LDA run on BaSi (Cmcm) finished: volume = 29.3 Å³ per atom; vs measured: volume 30.97 Å³/atom (diffraction)
LDA run on fcc Au, under 12 GPa finished: volume = 15.7 Å³ per atom; vs measured: Au (Fm-3m) at ambient pressure: volume 16.96 Å³/atom (diffraction)
MS2 run on CsCl-type AlIr finished: volume = 13.3 Å³ per atom
EAM (force field) run on TiNi2Pt (Fm-3m) finished: volume = 13.2 Å³ per atom
PBEsol run on rhombohedral Sb (R-3m), biaxial ε_∥ = +1%, (10-10) plane finished: volume = 30.2 Å³ per atom; vs measured: unstrained Sb (R-3m): volume 29.99 Å³/atom (78 K, diffraction)
PBEsol run on Al3BAs4 (P-43m) finished: volume = 20.4 Å³ per atom
LDA run on AlB2N2P (I-4m2) finished: volume = 9.1 Å³ per atom
PET-OMAD-S (machine-learned potential) run on rock-salt NTi, +1.6% uniaxial deformation along [111] finished: volume = 9.3 Å³ per atom; vs measured: unstrained NTi (Fm-3m): volume 9.49 Å³/atom (diffraction)
r2SCAN run on GeHfNi (F-43m), biaxial ε_∥ = -1.2%, (001) plane finished: volume = 16.2 Å³ per atom
PBE run on antifluorite Na2S (Fm-3m) finished: volume = 23.5 Å³ per atom; vs measured: volume 23.39 Å³/atom (diffraction)
PBEsol run on Al2BP3 (I-4m2) finished: volume = 17.2 Å³ per atom
PBEsol+D3 run on zinc-blende CdTe, +2.4% uniaxial deformation along [110] finished: volume = 33.0 Å³ per atom; vs measured: unstrained CdTe (F-43m): volume 34.01 Å³/atom (diffraction)
PET-MAD-S 1.6 (machine-learned potential) run on zinc-blende AlAs (F-43m), +0.75% uniaxial strain along [111] finished: volume = 23.0 Å³ per atom; vs measured: unstrained AlAs (F-43m): volume 22.67 Å³/atom (diffraction)
PET-OMAD-S (machine-learned potential) run on 2H-CSi (P6_3mc), biaxial ε_∥ = +1.5%, (10-10) plane finished: volume = 10.6 Å³ per atom; vs measured: unstrained CSi (P63mc): volume 10.34 Å³/atom (diffraction)
PBE run on B2 RuTi (Pm-3m), under 3 GPa finished: volume = 14.4 Å³ per atom; vs measured: RuTi (Pm-3m) at ambient pressure: volume 14.42 Å³/atom (diffraction)
PET-OMAD-S (machine-learned potential) run on Al3BaH3Si3Sr2 (R3) finished: volume = 19.1 Å³ per atom
PET-OMAD-S (machine-learned potential) run on AgMo3 (Pm-3m) finished: volume = 15.4 Å³ per atom
PET-OMat-S (machine-learned potential) run on epsilon-HfH2 (I4/mmm) finished: volume = 8.7 Å³ per atom; vs measured: volume 8.77 Å³/atom (diffraction)
PBEsol run on BeS2SeZn2 (P3m1), biaxial ε_∥ = +1.5%, (0001) plane finished: volume = 19.0 Å³ per atom
PET-OMat-S (machine-learned potential) run on wurtzite SZn (P6_3mc), biaxial ε_∥ = +0.8%, (0001) plane finished: volume = 20.5 Å³ per atom; vs measured: unstrained SZn (P63mc): volume 19.81 Å³/atom (diffraction)
PBEsol run on ordered Zr0.25Ti0.25Hf0.5N (I-4m2) finished: volume = 11.1 Å³ per atom
PBEsol run on CGeTi2 MAX phase (P6_3/mmc), +1.5% uniaxial deformation along [0001] finished: volume = 13.1 Å³ per atom
r2SCAN run on AuCu3-type In3Y (Pm-3m), biaxial ε_∥ = -4.5%, (001) plane finished: volume = 23.3 Å³ per atom; vs measured: unstrained In3Y (Pm-3m): volume 24.33 Å³/atom (diffraction)
PET-OMAD-S (machine-learned potential) run on antifluorite Na2O, -3% uniaxial deformation along [001] finished: volume = 13.9 Å³ per atom; vs measured: unstrained Na2O (Fm-3m): volume 14.25 Å³/atom (diffraction)